Calculated properties

According to MACE-MPA-0+D3(BJ) (machine-learned potential), cubic antiperovskite Na3OCl ((001) biaxial strain, ε = -2%) has a volume per atom of 17.5 Å³ per atom. When unstrained Na3OCl (Pm-3m) is measured, the volume is 18.18 Å³/atom (diffraction).